DFT results

* HfTiSi4 [Amm2]: PBEsol electronic DOS in a window of about ±0.2 eV centered on the Fermi energy 0.238 states/eV per atom
* Zr6FeTe2 (zirconium iron telluride) [P-62m], under biaxial strain of +1.5% in the (0001) plane: PBEsol electronic DOS in a window of about ±0.2 eV centered on the Fermi energy 0.757 states/eV per atom
* CuCdS2 (copper cadmium sulfide) [C2/m], with the lattice vectors of CuZnS2: PBEsol electronic DOS in a window of about ±0.2 eV centered on the Fermi energy 0.314 states/eV per atom, Fermi velocity averaged over the Fermi surface 5.820 10⁵ m/s
* antiperovskite Gd3AlC, +1% biaxial strain parallel to (001), zero out-of-plane strain: revPBE (remark: doubtful) electronic DOS in a window of about ±0.2 eV centered on the Fermi energy 0.512 states/eV per atom, spin polarization near EF -28.19 %
* intermetallic Mn6IrPd [P-6m2]: PBEsol electronic DOS in a window of about ±0.2 eV centered on the Fermi energy 0.757 states/eV per atom
* Pb2HfSnSe6 (lead hafnium tin selenide) [P4/mmm], external pressure of 2.5 GPa: PBEsol electronic DOS in a window of about ±0.2 eV centered on the Fermi energy 0.357 states/eV per atom
* TiNbWC3 (titanium niobium tungsten carbide) [P3m1]: SCAN electronic DOS in a window of about ±0.2 eV centered on the Fermi energy 0.359 states/eV per atom
* VPtTe4 (vanadium platinum telluride) [P2/m], -2.4% [100] uniaxial strain: PBE+D3(BJ) electronic DOS in a window of about ±0.2 eV centered on the Fermi energy 0.614 states/eV per atom, spin polarization near EF 47.74 %, largest on-site spin moment 1.556 μ_B, strain-induced change in total energy 2.231 meV/atom, uniaxial stress (tension positive) -1.101 GPa
* AuInTe2 (gold indium telluride) [R3m]: r2SCAN electronic DOS in a window of about ±0.2 eV centered on the Fermi energy 0.217 states/eV per atom, Fermi velocity averaged over the Fermi surface 3.928 10⁵ m/s
* AuIn2 [Fm-3m]: PBEsol electronic DOS in a window of about ±0.2 eV centered on the Fermi energy 0.349 states/eV per atom, Fermi velocity averaged over the Fermi surface 11.32 10⁵ m/s, m.p. 736.3 K [measured: melting point 817 K]
* BaTi2HfO6 [P4/mmm]: r2SCAN electronic DOS in a window of about ±0.2 eV centered on the Fermi energy 0.456 states/eV per atom
* TaVN2 [P4/mmm]: PBEsol electronic DOS in a window of about ±0.2 eV centered on the Fermi energy 0.723 states/eV per atom, Fermi velocity averaged over the Fermi surface 4.952 10⁵ m/s